Q: What does DD-RSH-CAM give for Sc3InN4 (I4/mmm) (at 3 GPa)?
A: The theoretical band gap is 1.7 eV.

Task: estimate the HSE06+D3(BJ) result for rhombohedral AlGaSnI6 (No. 146) (+1% uniaxial strain along [1-100], other dimensions held) (remark: without LO-TO splitting).
Answer: highest zone-center phonon 384 cm-1

Q: What does MACE-MPA-0 (machine-learned potential) give for NaLi2MoF6 (R-3) (+3% uniaxial strain along [0001]) (remark: without LO-TO splitting)?
A: The highest zone-center phonon is 493 cm-1.

Q: What does SOGGA give for cubic Ba3MgO (No. 221)?
A: The volume is 33 Å³/atom.

Q: What does DFT (r2SCAN) give for AgCd2InO4 (I-42m) (on the lattice of AgZn2InO4) (remark: without LO-TO splitting)?
A: The highest zone-center phonon is 689 cm-1.

Q: What does HISS give for tetragonal Hf2TiAl (No. 123)?
A: The density of states within about 0.2 eV of the Fermi level is 0.589 states/eV per atom and the mean Fermi velocity is 3.896 10⁵ m/s.

Q: What does r2SCAN0+SOC give for rhombohedral MgHgZn2Se4 (No. 160)?
A: The theoretical smallest direct gap is 2.079 eV.

Task: estimate the PET-MAD-S 1.6 (machine-learned potential) result for trigonal ScCuS2 (No. 156).
Answer: lowest optical phonon at the zone centre (negative if imaginary) 101.0 cm⁻¹

Task: estimate the DFT-LDA result for monoclinic CrAu4 (No. 12) (+4.5% biaxial strain in the (001) plane).
Answer: magnetic moment 0.0 μB/atom

Q: What does DFT (r2SCAN) give for tetragonal In2GeS (No. 122)?
A: The volume is 28 Å³/atom.

Q: What does DFT (r2SCAN) give for rhombohedral PtPb3SeTe3 (No. 160)?
A: The volume is 30 Å³/atom.

Task: estimate the PET-OMat-S (machine-learned potential) result for rhombohedral Ga2Al3PBi4 (No. 160).
Answer: volume 31 Å³/atom

Q: What does GW (G0W0@r2SCAN) give for monoclinic SrCaPb2TeSe3 (No. 6)?
A: The theoretical band gap is 2.2 eV.

Task: estimate the r2SCAN+D4 result for Cs2InCl5 (I4mm) (remark: doubtful).
Answer: hole mass (harmonic mean over directions) 2.711 m_e

Task: estimate the PBEsol on HSE06 bands + SOC result for 2H-tungsten diselenide (+5.4% shear strain between [11-20] and [0001]).
Answer: electron mobility at 300 K (mean over directions) 204.0 cm²/(V s) and hole mobility at 300 K (mean over directions) 433.9 cm²/(V s)
In experiments on WSe2 (P63/mmc), the hole mobility is 80 cm²/(V s) (1e+16 carriers per cm³, 295 K, Hall mobility, Hall coefficient and conductivity). In experiments on unstrained WSe2 (P63/mmc), the electron mobility is 100 cm²/(V s).

Q: What does PET-MAD-S 1.6 (machine-learned potential) give for Cu2Al2Te3Se (C2)?
A: The elastic Debye temperature is 245.0 K.

Task: estimate the N12 result for Rb2AgAsF6 (Fm-3m).
Answer: volume 17 Å³/atom

Task: estimate the DFT (PBEsol) result for tetragonal V4FeNi (No. 123) (remark: without LO-TO splitting).
Answer: highest zone-center phonon 329 cm-1

Q: What does r2SCAN+SOC give for tetragonal IrAuSn4 (No. 123)?
A: The volume is 23 Å³/atom.

Task: estimate the hybrid DFT (HSE06) result for tetragonal Y2SiTe (No. 141) (on the lattice of Y2SiSe).
Answer: density of states within about 0.2 eV of the Fermi level 0.117 states/eV per atom

Q: What does PET-OMat-S (machine-learned potential) give for cubic Ti6IrSb (No. 200)?
A: The bulk modulus is 138 GPa.

Task: estimate the hybrid DFT (HSE06) result for rhombohedral La2AgAu (No. 166).
Answer: elastic constant C44 2.92 GPa

Q: What does hybrid DFT (HSE06) give for Gd3Sc3TeO12 (R3)?
A: The formation energy is -3.1 eV/atom.

Task: estimate the EAM (force field) result for rhombohedral Ti3Mo4 (No. 166).
Answer: shear modulus (Hill average) 86.94 GPa, Young's modulus (Hill average) 224.3 GPa, elastic constant C11 307.8 GPa, elastic constant C12 123.6 GPa, elastic constant C13 108.4 GPa and elastic constant C33 305.5 GPa

Q: What does MS-PBEl give for orthorhombic ZrTi3N4 (No. 47)?
A: The theoretical band gap is 0.0 eV.

Q: What does r2SCAN+D3(BJ) give for rhombohedral Ca3Sb2S4Te2 (No. 166)?
A: The lattice constant a is 4.076 Å, the lattice constant c is 59.91 Å, the density is 4.318 g/cm³, the mean distance to the nearest neighbour is 2.879 Å, the shortest distance from Ca to its first shell of neighbours is 2.837 Å and the longest distance from Ca to its first shell of neighbours is 2.853 Å.

Q: What does SOGGA give for Ca2IrCdC (P4/mmm)?
A: The volume is 20 Å³/atom.

Q: What does vdW-DF3-opt1 give for KGeP (P3m1) (remark: doubtful)?
A: The electron effective mass is 0.27 m_e.

Task: estimate the PBE0 result for trigonal Hg3SSe2 (No. 156) (-0.8% uniaxial strain along [11-20]).
Answer: volume 28 Å³/atom

Task: estimate the DFT (PBEsol) result for BaPt4Ga (F-43m).
Answer: formation energy -0.5 eV/atom

Q: What does rev-vdW-DF2 give for tetragonal CaZr2Pt2 (No. 139)?
A: The volume is 23 Å³/atom.

Task: estimate the DFT (r2SCAN) result for trigonal EuMn2Sb2 (No. 156).
Answer: magnetic moment 1.4 μB/atom